In the lab, unstrained Ba2PCl (R-3m) shows a volume of 35.15 Å³/atom (diffraction). We ran LDA on Ba<sub>2</sub>PCl in R-3m (+4.5% uniaxial strain along [1-100]) and found that its cell volume per atom is 33 A^3/atom.
Experimentally, La2Cu2Mg (P4/mbm) has a volume of 24.86 Å³/atom (diffraction). When La<sub>2</sub>Cu<sub>2</sub>Mg in P4/mbm is calculated with MACE-MPA-0 (machine-learned potential), the cell volume per atom is 25 A^3/atom.
Experimentally, C (P63/mmc) has a volume of 8.82 Å³/atom (diffraction). When graphite (carbon) in P6<sub>3</sub>/mmc is calculated with r2SCAN+rVV10, the cell volume per atom is 9 A^3/atom.
We ran PBEsol on TaNbO<sub>5</sub> in I4mm and found that its cell volume per atom is 19 A^3/atom.
When Ge<sub>2</sub>SbGaS<sub>5</sub> in P3m1 is calculated with rev-vdW-DF2, the cell volume per atom is 21 A^3/atom.
In the lab, unstrained AgFeO2 (R-3m) shows a volume of 12.39 Å³/atom (diffraction). We ran PBE on AgFeO2 in Cmcm (+2% uniaxial strain along [100]) and found that its cell volume per atom is 13 A^3/atom.
When ZrWSi4 in F222 is calculated with LDA, the cell volume per atom is 15 A^3/atom.
Measurements on unstrained CaAg (Cmcm) find a volume of 27.05 Å³/atom (diffraction). We ran LDA on CaAg in Cmcm (-0.5% biaxial strain in the (001) plane) and found that its cell volume per atom is 25 A^3/atom.
We ran PBE+D3(BJ) on Ta<sub>2</sub>W<sub>2</sub>Se<sub>7</sub>Te in P3m1 and found that its cell volume per atom is 21 A^3/atom.
When TeSe in P3221 (+1.6% biaxial strain in the (0001) plane) is calculated with LDA, the cell volume per atom is 27 A^3/atom.
We ran rSCAN on PtHgPb4 in I422 and found that its cell volume per atom is 26 A^3/atom.
When BaSrTi<sub>2</sub>O<sub>6</sub> (BST50) in P4/mmm (-1.6% uniaxial strain along [110]) is calculated with rigid-ion Morse (force field), the cell volume per atom is 12 A^3/atom.
We ran PBE+D3(BJ) on CuSn2ZnO4 in P4mm and found that its cell volume per atom is 14 A^3/atom.
When 4H-GeC in P63mc (-1% biaxial strain in the (0001) plane) is calculated with PBEsol, the cell volume per atom is 12 A^3/atom.
When FeCoPtNi in Pmmm (+0.8% biaxial strain in the (010) plane) is calculated with optB88-vdW, the cell volume per atom is 12 A^3/atom.
When PtCu<sub>4</sub> in Immm (+2.4% biaxial strain in the (001) plane) is calculated with PBEsol, the cell volume per atom is 12 A^3/atom.
We ran MACE-MPA-0 (machine-learned potential) on Ga<sub>7</sub>AlN<sub>2</sub>Sb<sub>6</sub> in R3m and found that its cell volume per atom is 25 A^3/atom.
When HfTi<sub>4</sub>C<sub>2</sub>N<sub>3</sub> in Imm2 (+1% biaxial strain in the (001) plane) is calculated with PBE, the cell volume per atom is 10 A^3/atom.
As measured, ZrS (P4/nmm) has a volume of 19.88 Å³/atom (diffraction). We ran GFN1-xTB (tight binding) on ZrS (zirconium monosulfide) in P6<sub>3</sub>/mmc (remark: doubtful: it relaxed to a cell whose proportions differ from the given one's by over 8%) and found that its cell volume per atom is 20 A^3/atom.
We ran MACE-MPA-0 (machine-learned potential) on ordered Mg<sub>0.375</sub>Cd<sub>0.625</sub>O in P3m1 and found that its cell volume per atom is 15 A^3/atom.
We ran PBEsol on RuCuAl<sub>4</sub> in Cmmm (-0.5% biaxial strain in the (100) plane) and found that its cell volume per atom is 14 A^3/atom.
We ran rVV10 on Ge3Si in P-4m2 and found that its cell volume per atom is 23 A^3/atom.
When ordered AlSe<sub>0.75</sub>S<sub>0.25</sub> in P3m1 is calculated with r2SCAN+D3(BJ), the cell volume per atom is 24 A^3/atom.
We ran PBE on Y<sub>6</sub>ScInN<sub>8</sub> in P2/m and found that its cell volume per atom is 14 A^3/atom.
Experimentally, MgTiO3 (R-3) has a volume of 10.25 Å³/atom (diffraction). When MgTiO3 in P4mm is calculated with r2SCAN+D3(BJ), the cell volume per atom is 12 A^3/atom.
In the lab, InN (P63mc) shows a volume of 15.39 Å³/atom (diffraction). We ran PBE+D3(BJ) on InN (indium nitride) and found that its cell volume per atom is 16 A^3/atom.
We ran PBE on Ga<sub>3</sub>Al<sub>3</sub>N<sub>5</sub>As in Cm and found that its cell volume per atom is 13 A^3/atom.
When K5ClBr4 in I4/mmm is calculated with PBEsol+D3, the cell volume per atom is 34 A^3/atom.
When ordered Ge<sub>0.125</sub>Si<sub>0.875</sub>C in P3m1 (-1.5% uniaxial strain along [0001]) is calculated with PET-OMat-S (machine-learned potential), the cell volume per atom is 11 A^3/atom.
We ran r2SCAN+rVV10 on Cd<sub>2</sub>AsI in P3m1 and found that its cell volume per atom is 33 A^3/atom.
When HfTiNbN<sub>3</sub> in I4mm is calculated with PBE, the cell volume per atom is 11 A^3/atom.
When YTaAg<sub>3</sub>Ga<sub>3</sub> in P-4m2 (+0.5% biaxial strain in the (110) plane) is calculated with PET-OMAD-S (machine-learned potential), the cell volume per atom is 18 A^3/atom.